Sn₂CGe (#115), 2 GPa; PBE+D3(BJ)+SOC; calculated band gap: 0.00 eV
cubic CsO₄Cl, +3.6% isotropic strain within the (111) plane; DFT (PBE); energy relative to the unstrained cell: 1.618 meV/atom; mean in-plane stress, positive in tension: 0.459 GPa
KBa₄P₃O (#140); DFT (PBE); volume: 30.0 Å³ per atom
B2 CoFe (Pm-3m); DFT (PBEsol); lattice constant a: 2.798 Å; density: 8.699 g/cm³; mean distance to the nearest neighbour: 2.423 Å [experiment: a = 2.855 Å (CsCl type (B2)), density = 8.2 g/cm³ (wairauite)]
tetragonal WSi2 (I4/mmm), -1.5% biaxial strain in the (001) plane; DFT (PBEsol); strain normal to the (001) plane: 0.596 %
TaVO₅ (#10); DFT (PBEsol) (remark: doubtful: it relaxed to a cell whose proportions differ from the given one's by over 8%); volume: 15.7 Å³ per atom [experiment: TaVO5 (Pnma): volume = 16.19 Å³/atom (diffraction)]
TaWRh₃Cu (#160); MACE-MPA-0 (machine-learned potential); formation energy: 0.03 eV per atom
Pb₂MgH₆ (#139); PET-OMAD-S (machine-learned potential); formation energy: 0.28 eV per atom
CaZrPd4Sb2 (R-3m), at 2 GPa; DFT (PBE); density of states within about 0.2 eV of the Fermi level: 0.243 states/eV per atom
Al₄Te₂SeS (#6); DFT-LDA (remark: doubtful: it includes the strain energy of another functional's geometry); formation energy: -0.54 eV per atom
TaTi₂Co₈Ni (#25); DFT (PBE); formation energy: -0.27 eV per atom
Nb₅Al₂C₃ (#166); SevenNet-l3i5 (machine-learned potential); elastic constant C44: 80.88 GPa; Poisson's ratio (Hill average): 0.313; longitudinal speed of sound in a polycrystal: 6.667 km/s; transverse speed of sound in a polycrystal: 3.481 km/s; elastic Debye temperature: 479.5 K